Calculated properties

Task: estimate the HSEsol result for Ni12In3Sn intermetallic in P4/mmm (remark: doubtful).
Answer: atomic volume 12.5 Å³ per atom

Task: estimate the PET-MAD-S 1.6+D3(BJ) (machine-learned potential) result for Zr2TiSn2Se10 (zirconium titanium tin selenide) in P3m1 (-0.8% uniaxial strain along [1-100]).
Answer: atomic volume 24.9 Å³ per atom

Q: What does HSE06 give for In5PAs3Sb in Imm2?
A: The atomic volume is 29.1 Å³ per atom.

Task: estimate the PBEsol result for FeIr2Co intermetallic in Pmmn (+2% biaxial strain in the (001) plane).
Answer: atomic volume 12.5 Å³ per atom

Task: estimate the HSE06 result for BaCa2NP in P4/mmm (at 6 GPa).
Answer: atomic volume 22.5 Å³ per atom

Task: estimate the r²SCAN result for CaIr2In2 intermetallic in I4/mmm.
Answer: atomic volume 21.7 Å³ per atom

Q: What does HSE06 give for Ta4VFe intermetallic in C2/m (remark: doubtful)?
A: The atomic volume is 16.5 Å³ per atom.

Q: What does MACE-MPA-0 (machine-learned potential) give for K2Mg2SbBi in P21/m?
A: The atomic volume is 33.7 Å³ per atom.

Q: What does r2SCAN+rVV10 give for Y2CrRu2 intermetallic in Immm?
A: The atomic volume is 19.1 Å³ per atom.

Q: What does r²SCAN give for La4BiS7 in P-4m2 (at 1 GPa)?
A: The atomic volume is 23.9 Å³ per atom.

Task: estimate the HSE06 result for Sc2Mn3Fe intermetallic in P63/mmc (remark: doubtful).
Answer: atomic volume 18.9 Å³ per atom

Q: What does PBEsol give for Ta4VW intermetallic in Pmmm?
A: The atomic volume is 16.6 Å³ per atom.

Task: estimate the r2SCAN+D3(BJ) result for C18H18Cl2N2O2 in P-1 (-2% biaxial strain in the (010) plane).
Answer: atomic volume 9.5 Å³ per atom
Measurements on unstrained C18H18Cl2N2O2 (P-1) find a volume of 10.47 Å³/atom (295 K, diffraction).

Task: estimate the rMS-RPBEl result for Y2BiO2 (yttrium bismuth oxide) in I4/mmm.
Answer: atomic volume 20.6 Å³ per atom

Task: estimate the PBEsol result for HgZn3STe3 in R3m (+1.5% biaxial strain in the (0001) plane).
Answer: atomic volume 27.8 Å³ per atom

Task: estimate the PBEsol result for ordered YAs0.5Sb0.5 in P63/mmc.
Answer: atomic volume 26.5 Å³ per atom